We ran DFT-r2SCAN on Cr$_{3}$GeN (P4/mbm, no. 127) (spin-paired calculation) and found that its formation energy is -0.03 eV per atom.

When BeNa$_{2}$C$_{4}$ (P4$_{2}$/nmc, no. 137) is calculated with DFT-PBEsol, the theoretical density is 1.80 g/cc.

When Cr$_{2}$Fe$_{4}$Sr$_{2}$O$_{11}$ (C2, no. 5) is calculated with r2SCAN+U, the formation energy is -2.19 eV per atom.

We ran vdW-DF-cx on cubic CaZrO3 (Pm-3m) and found that its cell volume per atom is 13.8 Å³ per atom. In the lab, it shows a volume of 12.99 Å³/atom (diffraction).

We ran DFT-r2SCAN on half-Heusler ZrNiSn (F-43m) and found that its cell volume per atom is 19.1 Å³ per atom. In the lab, it shows a volume of 19.04 Å³/atom (diffraction).

When TaAlMg$_{2}$O$_{6}$ (R3, no. 146) is calculated with DD-RSH-CAM with spin-orbit coupling, the calculated DD-RSH-CAM minimum direct gap minus fundamental gap is 0.01 eV.

We ran DFT-r2SCAN on GaNiCuO$_{4}$ (Imma, no. 74) (remark: the magnetic order is undecided) and found that its net magnetization is 0.00 μ_B/atom.

When Na4CuF6 (P-1) is calculated with DFT-r2SCAN, the theoretical density is 3.12 g/cc, the energy relative to competing phases is 39 meV/atom and the cohesive energy per atom is 3.86 eV per atom.

When BeCN$_{2}$ (I$\bar{4}$m2, no. 119) is calculated with PBEsol, fully quasi-harmonic, the PBEsol orientation-averaged coefficient of linear thermal expansion α at 300 K in the full quasiharmonic approximation is 4.1 ×10⁻⁶ K⁻¹.

We ran a learned potential, which relaxed it where DFT didn't on Mn$_{2}$CoO$_{4}$ (Cmcm, no. 63) and found that its relaxed volume (MLIP only) is 9.51 Å³ per atom, its E$_{form}$ (relaxed and evaluated with an ML potential) is -1.741 eV per atom and its energy relative to competing phases after MLIP-only relaxation is 128 meV/atom.

When VTiO$_{4}$ (Cmmm, no. 65) is calculated with r2SCAN+U (remark: the magnetic order is undecided), the max. atomic moment is 0.85 μB, the saturation magnetization is 0.19 T and the energy by which FM order is favored over the best competing order is 1 meV per magnetic atom.

We ran r2SCAN+U+rVV10 on FeO$_{2}$H (Cmc2$_{1}$, no. 36) and found that its max. atomic moment is 3.88 μB, its saturation magnetization is 0.00 T and its energy by which FM order is favored over the best competing order is -216 meV per magnetic atom. In experiments on FeO2H (goethite, Pnma), the ordered moment is 3.8 μB (for Fe) and the saturation magnetisation is 0.0025 T (weak moment from uncompensated spins at vacancies).

We ran r2SCAN+U on MnCrO$_{4}$H (P2$_{1}$, no. 4) and found that its calculated band gap E$_{g}$ is 0.87 eV.

We ran r2SCAN+rVV10 on PtLi$_{2}$As$_{2}$ (P2$_{1}$/c, no. 14) and found that its theoretical density is 7.04 g/cc, its energy relative to competing phases is -18 meV/atom and its cohesive energy per atom is 3.81 eV per atom.

When RbAlSe$_{2}$O$_{8}$ (P$\bar{3}$m1, no. 164) is calculated with DFT-r2SCAN, the theoretical density is 3.46 g/cc, the energy relative to competing phases is 62 meV/atom and the cohesive energy per atom is 4.12 eV per atom.

We ran r2SCAN+U on VKF$_{3}$ (I4/mcm, no. 140) and found that its formation energy is -3.07 eV per atom.

We ran r2SCAN+rVV10 on ZrNI (P21/c) and found that its net magnetization is 0.00 μ_B/atom.

We ran r2SCAN+U on Mn$_{3}$K$_{4}$F$_{12}$ (Cmmm, no. 65) and found that its net magnetization is 0.00 μ_B/atom.

We ran r2SCAN+rVV10 on SnP$_{2}$O$_{6}$Cl$_{2}$ (P$\bar{3}$, no. 147) and found that its cell volume per atom is 18.5 Å³ per atom.

We ran DFT-r2SCAN on Cr$_{2}$NaO$_{4}$ (P$\bar{3}$, no. 147) and found that its net magnetization is 0.71 μ_B/atom.

We ran r2SCAN+rVV10 on Zn$_{2}$Lu$_{3}$P$_{3}$S$_{2}$ (R$\bar{3}$m, no. 166) and found that its net magnetization is 0.00 μ_B/atom.

We ran PBE+U on V$_{3}$O$_{7}$ (P6$_{3}$/m, no. 176) and found that its theoretical density is 2.73 g/cc and its density of states at the Fermi energy is 0.15 per eV per atom. Experiment gives V3O7 (C2/c) a density of 3.58 g/cm³.

When Cu$_{2}$BaO$_{4}$ (Cmmm, no. 65) is calculated with r2SCAN+rVV10, the calculated band gap E$_{g}$ is 0.95 eV.

When vacancy-ordered double perovskite TiRb$_{2}$Br$_{6}$ is calculated with r2SCAN+rVV10, the cell volume per atom is 31.2 Å³ per atom.

We ran DFT-r2SCAN on PdK$_{2}$Se$_{2}$ (Immm, no. 71) and found that its formation energy is -1.06 eV per atom.

When HgBr$_{2}$ (Pbca, no. 61) is calculated with r2SCAN+D4, the cell volume per atom is 32.8 Å³ per atom. Measurements on HgBr2 (Cmc21) find a volume of 32.73 Å³/atom (diffraction).

We ran DFT-r2SCAN on MgMn2Ir4Zn (P4/mmm) and found that its formation energy is -0.37 eV per atom.

When Ga$_{5}$NiNp (P4/mmm, no. 123) is calculated with the filling of voids (a learned potential's choice of filling), the inserted Li per f.u. is 1.

When CuSi2BN4 (I-42m) is calculated with DFT-r2SCAN, the net magnetization is 0.00 μ_B/atom.

We ran r2SCAN+rVV10 on Cs2TlScBr6 (Fm-3m) and found that its net magnetization is 0.00 μ_B/atom.

We ran r2SCAN+U+V on scacchite (MnCl$_{2}$) (R$\bar{3}$m, no. 166) (element: Mn) and found that its mean Hubbard parameter U from r2SCAN linear-response calculations is 4.00 eV and its metal–ligand ⟨V⟩ (LR, r2SCAN) is -0.02 eV.

We ran DFT-r2SCAN on MoLiF$_{5}$ (P4/n, no. 85) and found that its calculated E$_{g}$^dir is 1.07 eV.